First-principles data

When ordered Zr0.5Hf0.5O2 (C2/m) is calculated with DFT (PBEsol), the calculated E_g is 4.08 eV.
When Pd2PtCo3O6 (C2/m) (+0.75% isotropic strain within the (010) plane) is calculated with DFT (PBEsol), the electronic DOS in a window of about ±0.4 eV centered on the Fermi energy is 0.311 states/eV per atom, the elastic strain energy is 1.701 meV per atom and the mean in-plane stress (negative in compression) is 3.619 GPa.
When ZrMoCN (R3m) is calculated with DFT (LDA), the second-order elastic constant C13 is 204.0 GPa, the second-order elastic constant C33 is 493.4 GPa, the second-order elastic constant C44 is 200.8 GPa, the Poisson's ratio (Voigt–Reuss–Hill average) is 0.262, the longitudinal sound speed in the polycrystalline material is 8.204 km/s and the S-wave velocity of the polycrystalline material is 4.662 km/s.
When CdI2-type SnSe2 (strained +6.75% in shear between [11-20] and [1-100]) is calculated with PBE+D3 (remark: doubtful: the gap is so narrow that the bands may be crossed or inverted), the calculated E_g is 0.05 eV. Experimentally, unstrained SnSe2 (P-3m1) has a band gap of 1.02 eV.
We ran PET-MAD-S 1.6 (machine-learned potential) on Ca4AlBi (P4mm) and found that its G_VRH is 16.71 GPa, its aggregate Young's modulus Y (VRH) is 42.12 GPa, its second-order elastic constant C11 is 37.69 GPa, its second-order elastic constant C12 is 21.00 GPa, its second-order elastic constant C13 is 21.93 GPa and its second-order elastic constant C33 is 67.37 GPa.
When ordered Ti0.5Hf0.5RuN (P4mm) is calculated with SCAN, the electronic DOS in a window of about ±0.2 eV centered on the Fermi energy is 1.116 states/eV per atom.
We ran DFT (PBEsol) on BaCaTi2O6 (P4/mmm) (+1.5% uniaxial strain along [100]) and found that its calculated direct band gap is 2.011 eV.
When ordered Al0.25In0.75Sb (P-43m) is calculated with WC (remark: without LO-TO splitting), the top zone-centre optical mode is 294 cm⁻¹.
When VF2 (P42/mnm) (-1% isotropic strain within the (001) plane) is calculated with PBE+U, the hole effective mass (harmonic mean over directions) is 3.054 m_0, the largest on-site spin moment is 2.787 μ_B, the elastic strain energy is 1.079 meV per atom and the mean in-plane stress (negative in compression) is -1.330 GPa.
When SiGe (P-3m1) is calculated with DFT (PBE), the Θ_D (elastic) is 449.2 K.
When ZrN (Fm-3m) (keeping the TiN lattice) is calculated with DFT (PBEsol), the electronic DOS in a window of about ±0.2 eV centered on the Fermi energy is 0.252 states/eV per atom, the mean magnitude of the group velocity on the Fermi surface is 12.46 10⁵ m/s, the G_VRH is 258.8 GPa, the aggregate Young's modulus Y (VRH) is 687.8 GPa, the second-order elastic constant C11 is 1517 GPa and the second-order elastic constant C12 is 245.1 GPa. Measurements on unstrained ZrN (fcc, Fm-3m) find a Young's modulus of 510 GPa. Measurements on unstrained ZrN (rock salt, Fm-3m) find a shear modulus of 153 GPa (average shear modulus).
We ran RPBE on CuAu-ordered Ga2PAs (P-4m2) (+0.5% biaxial strain in the (001) plane) and found that its calculated E_g is 0.90 eV. As measured, unstrained Ga2PAs (alloy, F-43m) has a band gap of 2.0 eV (300 K).
We ran SevenNet-0 (machine-learned potential) on TaNbVN3 (P3m1) (+3.6% isotropic strain within the (0001) plane) and found that its elastic strain energy is 53.02 meV per atom and its mean in-plane stress (negative in compression) is 20.53 GPa.
When SrTiO3 (R3m) ((11-20) biaxial strain, ε_∥ = +2.25%, ε_⊥ = 0) is calculated with rigid-ion Morse (force field) (remark: doubtful), the elastic strain energy is 14.70 meV per atom and the mean in-plane stress (negative in compression) is 8.205 GPa.
We ran DFT (LDA) on a two-dimensional structure of ordered In0.5Ga0.5Se (in-plane uniaxial ε = -1.6%, ⊥ shortest lattice translation) (remark: doubtful) and found that its conduction band minimum below the vacuum level is 4.72 eV.
When MnFePtPd (Pmmm) (on the lattice of MnFePtNi) is calculated with DFT (PBEsol), the net magnetic moment μ is 1.32 Bohr magnetons per atom.
When thortveitite-type Y2Si2O7 (-3% isotropic strain within the (100) plane) is calculated with DFT (PBE), the calculated E_g is 4.80 eV.
When ordered Al0.75In0.25N (Pm-3m) (-3% [110] uniaxial strain, lateral dimensions fixed) is calculated with PBE0@PBE, the calculated direct band gap is 5.535 eV.
We ran PET-MAD-S 1.6 (machine-learned potential) on Sn2Pb3CGe4 (R3m) and found that its lowest ω_opt(Γ) (< 0 if imaginary) is 25.12 cm⁻¹.
We ran MACE-MPA-0 (machine-learned potential) on TiO2 (P3121) (+2.4% isotropic strain within the (0001) plane) and found that its atomic volume is 20.4 Å^3/atom. Experiment gives unstrained TiO2 (P42/mnm) a volume of 10.39 Å³/atom (300 K, diffraction).
When ordered BaZr0.5Ti0.5O3 (Fm-3m) is calculated with DFT (LDA) (remark: doubtful: it includes the strain energy of another functional's geometry), the enthalpy of formation is -3.56 eV atom⁻¹.
We ran rev-vdW-DF2 on AlB4N3As2 (Cm) and found that its atomic volume is 13.2 Å^3/atom.
We ran SevenNet-l3i5 (machine-learned potential) on BaMn2Bi2 (I4/mmm) ((100) biaxial strain, ε_∥ = +3.6%, ε_⊥ = 0) and found that its elastic strain energy is 16.91 meV per atom and its mean in-plane stress (negative in compression) is 2.467 GPa.
When RbBi2 (Fd-3m) ((001) biaxial strain, ε_∥ = +2%, ε_⊥ = 0) is calculated with DFT (PBE) (remark: doubtful: the k-mesh, or the interpolation on it, may be too coarse), the electronic DOS in a window of about ±0.2 eV centered on the Fermi energy is 0.675 states/eV per atom.